Simulation summary

Within r2SCAN+rVV10, Cu2Fe2WS5 (P1) is found to have a volume of 17.1 Å³/atom. Within r2SCAN+rVV10, BiGa3O6 (Pna21) is found to have a volume of 12.6 Å³/atom. Fe4Ni5Sn9 (Cmmm) was studied in DFT (r2SCAN), where its volume equals 17.6 Å³/atom. Zr2MoMn2Fe (Cmcm) was studied in DFT (r2SCAN), where its volume equals 16.3 Å³/atom. chromium silicide (CrSi3) (P6222) was studied in DFT (r2SCAN), where its volume equals 13.0 Å³/atom. In experiments on FeB (Pnma), the volume is 8.23 Å³/atom (300 K, diffraction). iron boride (FeB) (Cmcm) was studied in DFT (PBEsol), where its volume equals 7.7 Å³/atom. NaCr5C9Se8 (C2/m) was studied in DFT (PBEsol), where its volume equals 17.1 Å³/atom. SrTiF6 (R-3m) was studied in DFT (r2SCAN), where its volume equals 12.9 Å³/atom. YSnON (R3m) was studied in r2SCAN+rVV10, where its volume equals 17.5 Å³/atom. Within r2SCAN+U, yttrium tungsten oxide (YWO4) (Cmmm) is found to have a volume of 13.1 Å³/atom. Within r2SCAN+U+rVV10, Ga2TiO4Se (I222) is found to have a volume of 13.3 Å³/atom. hafnium tungsten nitride (Hf3WN6) (P1) was studied in DFT (r2SCAN), where its volume equals 12.3 Å³/atom. titanium vanadium sulfide (Ti2V3S6) (R-3) was studied in DFT (r2SCAN), where its volume equals 16.6 Å³/atom. molybdenum germanide (Mo5Ge3) (I4/mcm) (spin-restricted) was studied in DFT (r2SCAN), where its volume equals 15.0 Å³/atom. Within DFT (r2SCAN), Ba3Sr6La6Al6Re4O35 (C2/m) is found to have a volume of 12.8 Å³/atom. Within DFT (r2SCAN), Cr3MnAl2 intermetallic (P4mm) is found to have a volume of 13.7 Å³/atom.